Calculated properties

| crystal | space group | system | method | result | expt. |
|---|---|---|---|---|---|
| C38H52N2Te2 | P-1, #2 | - | r2SCAN+D3(BJ) | volume 9 Å3/atom | - |
| CaPdSn2 | Cmcm | on the lattice of BaPdSn2 | DFT (r2SCAN) | electronic density of states near the Fermi level (within about 0.2 eV) 0.454 states/eV per atom | - |
| CrNaSe2 | P-3m1, #164 | at 1.5 GPa | DFT (PBEsol) | computed bandgap energy 0.7 eV | - |
| L12 Rh3Ti | - | +2.4% biaxial strain in the (110) plane | MACE-MPA-0 (machine-learned potential) | strain energy 21.22 meV per atom; half-trace of the in-plane stress tensor (compression negative) 9.429 GPa | - |
| WNb6Si | Pm-3, #200 | - | DFT (PBEsol) | volume 17 Å3/atom | - |
| BiSr5PO2 | Cm, #8 | - | DFT (PBEsol) | volume 27 Å3/atom | - |
| CeAg2N2 | P-3m1, #164 | - | DFT (r2SCAN) | formation energy from the elements -0.4 eV atom⁻¹ | - |
| SnGeSi3 | C2/m, #12 | - | revTPSS | direction-averaged hole mass m_h (harmonic mean) 0.151 m_e | - |
| AlIn4P4As | R3m, #160 | +1% biaxial strain in the (11-20) plane | DFT (PBEsol) | CBM effective mass 0.05 m_e | - |
| InAlPt6 | I4/mmm, #139 | - | SG4 | electronic density of states near the Fermi level (within about 0.4 eV) 0.621 states/eV per atom | - |
| AlCu5NiRu | Pmm2, #25 | at 2 GPa | DFT (r2SCAN) | electronic density of states near the Fermi level (within about 0.2 eV) 0.719 states/eV per atom | - |
| rock-salt SiC | Fm-3m | - | DFT (PBEsol) | formation energy from the elements 0.4 eV atom⁻¹ | SiC (phase not stated): formation enthalpy -65.3 kJ/mol (298 K) |
| VMo3Se4Te4 | Pm, #6 | -4.5% uniaxial strain along [010] | DFT (PBEsol) | electronic density of states near the Fermi level (within about 0.4 eV) 0.389 states/eV per atom | - |
| WSTe | P6_3mc, #186 | - | optB88-vdW | elastic modulus C33 53.36 GPa; elastic modulus C44 15.26 GPa; Poisson's ratio ν_H in the Hill approximation 0.221 | - |
| simple cubic BiBaO3 | - | - | DFT (r2SCAN) | volume 17 Å3/atom | BiBaO3 (C2/m): volume 16.51 Å³/atom (diffraction) |
| Mg5Zn3S8 | Pm | - | revPBE0 | computed lowest direct bandgap 4.737 eV | - |